DFT results

We ran DFT (PBE) on SnGeTe2 (010) (Cm) (thickness t = 4.3 Å) and found that its electron affinity is 4.0 eV.
We ran DFT (PBE) on the (010) surface of In2Ga3As4Sb (Cm) (8.4 Å film) and found that its electron affinity is 3.7 eV.
Measurements on SiC (6H, P63mc) find an electron affinity of 3.9 eV. We ran PBE+D3 on SiC (10-10) (P6_3/mmc) (thickness t = 4.9 Å) and found that its electron affinity is 5.7 eV.
When Ga3PAs2 (010) (Imm2) (thickness t = 5.9 Å) is calculated with DFT (PBEsol), the electron affinity is 4.9 eV.
We ran PBE+D3(BJ) on a nanosheet of 3R-MoSe2 (R3m) (2L) (remark: doubtful) and found that its electron affinity is 3.9 eV.
When a sheet of InTe (P-6m2) (3 layers) is calculated with HSE06@PBE, the electron affinity is 3.9 eV.
When wurtzite MgTe (10-10) (P6_3mc) (thickness t = 4.0 Å) is calculated with DFT (PBE), the electron affinity is 3.0 eV.
In experiments on InSe (layered, R3m), the electron affinity is 4.45 eV (few layers). When a nanosheet of monoclinic InSe (1-layer-thick film) is calculated with HSE06@PBE, the electron affinity is 3.4 eV.
We ran DFT (r2SCAN) on Ge (111) (slab thickness 16.6 Å, H-passivated) and found that its electron affinity is 4.1 eV.
We ran HSE06@PBE on a nanosheet of CdCl2 (P-4m2) (1-layer-thick film) and found that its electron affinity is 3.9 eV.
When the (100) surface of CsCuO (Cmcm) (11.8 Å film) is calculated with DFT (PBEsol), the electron affinity is 1.4 eV.
When a nanosheet of BiSbSe3 is calculated with DFT (PBE), the electron affinity is 5.1 eV.
We ran DFT (r2SCAN) on a (11-20)-oriented film of InN (ca. 7 Å thick, outermost indium exchanged for aluminum) and found that its electron affinity is 4.2 eV.
We ran DFT (PBE) on the (100) surface of MgSb2O6 (P42/mnm) (4.7 Å film) and found that its electron affinity is 6.1 eV.
When the (010) surface of AgTlSe (Pnma) (6.9 Å film) is calculated with DFT (LDA), the electron affinity is 4.2 eV.
We ran rSCAN on a nanosheet of PtS2 and found that its electron affinity is 4.6 eV.
We ran DFT (PBE) on the (11-20) surface of Cd5S3Se2 (R3m) (4.3 Å film) and found that its electron affinity is 3.9 eV.
We ran rev-vdW-DF2 on a nanosheet of Sn2SSe3 (P2_1/m) (1-layer-thick film) (remark: doubtful) and found that its electron affinity is 5.6 eV.
We ran revTPSS on InGa3As4 (010) (Cm) (thickness t = 6.2 Å) and found that its electron affinity is 4.4 eV.
We ran HSEsol on a sheet of Sn2Pt2Se7S (remark: doubtful) and found that its electron affinity is 4.6 eV.
We ran DFT (PBE) on α-Sn (111) (Fd-3m) (slab thickness 7.5 Å, H-passivated) and found that its electron affinity is 4.2 eV.
When a nanosheet of In2GaSe3 (P1) (2L) is calculated with DFT (LDA), the electron affinity is 4.7 eV.
We ran PBE+D3 on a sheet of CdGeBr6 (R3) (3 layers) (remark: doubtful) and found that its electron affinity is 5.4 eV.
We ran DFT (PBE) on a nanosheet of Sn3S2Se4 (R3) (1-layer-thick film) (remark: doubtful) and found that its electron affinity is 5.3 eV.